1. C16H4F6P2Te2 (#2): r2SCAN+D3(BJ) arithmetic mean of the Voigt and Reuss shear moduli 5.24 GPa, Young's modulus (Voigt–Reuss–Hill average) 13.51 GPa, νH 0.288
2. 1T-TiSe2 (P-3m1), -0.75% uniaxial strain along [1-100]: rev-vdW-DF2 theoretical E_gap 0.00 eV; vs experiment: unstrained TiSe2 (1T, normal state (1x1x1), P-3m1): band gap 0.08 eV (300 K, ARPES)
3. ScPd6Si2 (#189): PBEsol bulk modulus B0 172 GPa
4. ScGa3Al3N7 (#8): PBEsol theoretical minimum vertical band gap 2.850 eV
5. Mo4S2Se5Te (P3m1): PBEsol theoretical E_gap 0.18 eV
6. Mn3Fe4HgO12 (#12): PBE+U a-axis length 10.68 Å, b 7.476 Å, c-axis lattice parameter 7.534 Å, angle β between the conventional lattice vectors a and c 134.8 °
7. BaSrSe2O8 (P-3m1): DD-r2SCANH theoretical minimum vertical band gap 8.270 eV
8. Cu2MgCl4 (#39), at 2 GPa: r²SCAN (remark: doubtful: this method may have relaxed the cell to another structure than the given one) conduction-band effective mass 0.38 m_0